Calculated properties

| compound | symmetry | system | method | result | expt. |
|---|---|---|---|---|---|
| Zr2Fe3Ge | P63/mmc | NSP calculation | PBE | V/N 14.4 Å^3/atom | - |
| alpha-PbO | - | - | PBEsol+D3 | V/N 19.0 Å^3/atom | volume = 19.63 Å³/atom (78 K, diffraction) |
| Sn2GeSiO8 | Cmmm | - | rigid-ion Morse (force field) | Hill-averaged shear modulus G_H 130.4 GPa; Hill Young's modulus E_H 334.0 GPa; Poisson's ratio ν_H in the Hill approximation 0.281; longitudinal sound velocity v_l (polycrystalline) 8.284 km/s; aggregate shear-wave velocity V_S 4.576 km/s; θ_D from the mean sound velocity 696.4 K | - |
| zinc-blende GaP | F-43m | at 4 GPa | GW (G₀W₀@PBE) | calculated minimum direct energy gap 2.752 eV | GaP (zincblende, F-43m) at ambient pressure: smallest direct gap = 2.78 eV (300 K, at zone centre) |
| ordered MgGe0.5Si0.5O3 | R3 | - | r2SCAN | hole effective mass m_h* harmonically averaged over directions 2.173 mₑ | - |
| Cs2AgYF6 | P4/mmm | P4/mmm configuration, 33% heteroatomic pairs | PBE | total-energy difference E − E(ordered Fm-3m) 43.29 meV/atom | - |
| W2IrPt | Pmm2 | biaxial ε_∥ = -2.25%, (100) plane | PET-MAD-S 1.6 (machine-learned potential) | V/N 14.7 Å^3/atom | - |
| Hf3N2 | R3m | - | vdW-DF-C09 | V/N 13.7 Å^3/atom | - |
| Nb5P6 | P63/mcm | - | r2SCAN | V/N 17.0 Å^3/atom | - |
| HP3-SiS2 | - | - | r2SCAN | calculated minimum direct energy gap 3.389 eV | - |
| SmMn2AlAs | I4mm | - | SevenNet-0 (machine-learned potential) | Hill-averaged shear modulus G_H 25.13 GPa; Hill Young's modulus E_H 68.11 GPa; elastic tensor component C11 92.87 GPa; elastic tensor component C12 83.51 GPa; elastic tensor component C13 57.51 GPa; elastic tensor component C33 123.0 GPa | - |
| ordered Mg0.4Zn0.6Se0.2Te0.8 | Imm2 | - | PET-MAD-S 1.6 (machine-learned potential) | formation energy from the elements -0.84 eV/atom | - |